Computed values

Q: What does rVV10 give for rhombohedral Bi2MnTe4 (space group R-3m, #166) (remark: in its own antiferromagnetic order)?
A: The net magnetic moment μ is 0.0 Bohr magnetons per atom.

Task: estimate the r²SCAN result for Pd (space group Fm-3m).
Answer: net magnetic moment μ 0.5 Bohr magnetons per atom

Q: What does BLYP give for hcp Er (remark: 4f moments left out)?
A: The net magnetic moment μ is 0.0 Bohr magnetons per atom.
In the lab, it shows a saturation moment per atom of 8.8 μB (hcp, in strong magnetic field).

Task: estimate the BEEF-vdW result for Y3Fe5O12 (space group Ia-3d).
Answer: net magnetic moment μ 0.2 Bohr magnetons per atom
Measurements on it find a saturation moment per atom of 0.251 μB (garnet).

Q: What does SCAN give for monoclinic KYbSiS4 (space group P2_1, #4) (remark: in its own antiferromagnetic order)?
A: The net magnetic moment μ is 0.0 Bohr magnetons per atom.

Q: What does r²SCAN give for gamma-tungsten oxide (W18O49)?
A: The net magnetic moment μ is 0.0 Bohr magnetons per atom.

Task: estimate the OFR2 result for CrSi (space group P213).
Answer: net magnetic moment μ 0.4 Bohr magnetons per atom

Q: What does vdW-DF2 give for cubic Co2FeGa (space group Fm-3m, #225)?
A: The net magnetic moment μ is 1.3 Bohr magnetons per atom.
In experiments on it, the saturation moment per atom is 1.26 μB.